Calculated properties

When tetragonal B₁₄As₃P₁₁ (P4̄m2) is calculated with r2SCAN+rVV10, the net spin moment is 0.00 Bohr magnetons per atom. When tetragonal sodium thallide (NaTl) (P4/mmm) is calculated with DFT (r2SCAN), the mean atomic volume is 27.2 Å³/atom. In the lab, NaTl (Fd-3m) shows a volume of 25.97 Å³/atom (diffraction). We ran DFT (r2SCAN) on triclinic Sc₃Ga₄TiO₁₂ (P1̄) and found that its maximum local magnetic moment is 0.67 Bohr magnetons, its volume magnetization μ0M is 0.00 T and its min(E_non-FM) − EFM is -5 meV per magnetic atom. We ran DFT (PBEsol) on monoclinic Eu₄Hf₁₃N₂₁ (C2/m) (remark: the magnetic order is undecided) and found that its net spin moment is 0.65 Bohr magnetons per atom. We ran DFT (r2SCAN) on the (10-10) surface of wurtzite MgTe (P63mc) and found that its IP is 6.08 eV. We ran r2SCAN+U on angelellite (Fe4O3(AsO4)2) (P-1) and found that its formation energy E_f of the most favorable swap defect between two different elements is 2.14 eV. When tetragonal NdCu₂Si₂ (I4/mmm) is calculated with DFT (r2SCAN), the ρ_calc is 6.64 g cm⁻³, the energy relative to competing phases is -77 meV per atom and the electronic DOS g(EF) is 0.24 per eV per atom. When LiLaPd6B (F-43m) is calculated with DFT (r2SCAN), the bulk elastic modulus is 130 GPa. We ran hybrid DFT (HSE06) on orthorhombic Al₅O₆(AsO₄) (Pmn2₁) and found that its calculated minimum direct band gap is 5.83 eV. We ran DFT (r2SCAN) on hexagonal AlNbO₃ (P6̄2m) and found that its bulk elastic modulus is 206 GPa. We ran DFT (r2SCAN) on orthorhombic LaTh₂Ru₃ (Pmmn) and found that its E_form is -0.40 eV atom⁻¹. When H in an interstitial position (Hᵢ) in tetragonal Ca₄Sn₃Te₇ (I4/mmm) is calculated with r2SCAN+rVV10, against HSE06's band edges, the deepest defect transition level, from the nearer of the VBM and CBM is 0.21 eV, the donor depth below Ec is 0.53 eV, the acceptor level position above Ev is 0.21 eV and the formation energy of H_i⁺ at the VBM is 1.64 eV. We ran DFT (r2SCAN) on orthorhombic V₃Co₂B₄ (Immm) and found that its ρ_calc is 6.47 g cm⁻³, its energy relative to competing phases is 57 meV per atom, its E_coh per atom is 5.99 eV atom⁻¹ and its electronic DOS g(EF) is 0.33 per eV per atom. We ran DFT (r2SCAN) on a neutral Cd-site vacancy (VCd) in tetragonal MgCdS₂ (P4̄m2) (Cd-rich) and found that its defect formation energy is 4.70 eV. When the (100) surface plane of KSbO3-type Bi₃Mn₃O₁₁ is calculated with DFT (r2SCAN) (remark: perhaps lowered by a distortion), the surface energy σ is 0.97 J m-2. When Hg2CdZnSe4 (I-4) is calculated with r2SCAN+rVV10, the net spin moment is 0.00 Bohr magnetons per atom. When the (100) surface plane of cubic CaRhH₃ (Pm3̄m) is calculated with DFT (r2SCAN), the surface energy σ is 1.33 J m-2. When the (111) surface plane of orthorhombic Sr₂HfO₄ (Pbam) is calculated with DFT (r2SCAN), the IP is 4.16 eV. We ran DFT (r2SCAN) on cubic Zr₃Ni₆Be₂ (Im3̄m) and found that its E_form is -0.45 eV atom⁻¹. When rocksalt lanthanum antimonide is calculated with DFT (r2SCAN), the mean atomic volume is 35.3 Å³/atom. In experiments on LaSb (Fm-3m), the volume is 34.17 Å³/atom (diffraction). When cubic ScZrFe₄ (F4̄3m) is calculated with DFT (r2SCAN), the average energy of a set of vacancies is 3.20 eV. When the (100) surface plane of orthorhombic Fe₃NiAl₄ (Pmma) is calculated with DFT (r2SCAN), the surface energy σ is 1.98 J m-2. We ran DFT (r2SCAN) on orthorhombic Rb₂KInSb₂ (Ibam) and found that its bulk elastic modulus is 13 GPa. We ran DFT (r2SCAN) on inverse spinel magnesium orthotitanate (Imma) and found that its E_form is -3.14 eV atom⁻¹. Experiment gives Mg2TiO4 (Fd-3m) a formation enthalpy of -2164 kJ/mol (298 K). We ran DFT (r2SCAN) on trigonal KSr₂GdSn₁₂O₁₆ (P3) and found that its shear modulus G is 19 GPa and its Young's modulus of elasticity is 48 GPa. We ran DFT (PBEsol) on rhombohedral Sc₂SbSe (R3̄m) and found that its E_form is -1.33 eV atom⁻¹. We ran DFT (r2SCAN) on Sr5Pt2Ag2Sb4Cl2 (R-3m) and found that its E_form is -1.32 eV atom⁻¹. We ran DFT (r2SCAN) on Ag2CdGeS4 (Pna21) and found that its mean atomic volume is 23.1 Å³/atom. When AlI3 (P21/c) is calculated with r2SCAN+rVV10, the bulk elastic modulus is 9 GPa. When Li2SiSe3 (Cmc21) is calculated with r2SCAN+rVV10, the mean atomic volume is 22.7 Å³/atom. When chalcopyrite CuBS₂ is calculated with r2SCAN+rVV10, the ρ_calc is 4.12 g cm⁻³, the energy relative to competing phases is -23 meV per atom and the E_coh per atom is 4.61 eV atom⁻¹. We ran r2SCAN+rVV10 on MgCdZnTeO6 (Pna21) and found that its E_form is -1.74 eV atom⁻¹.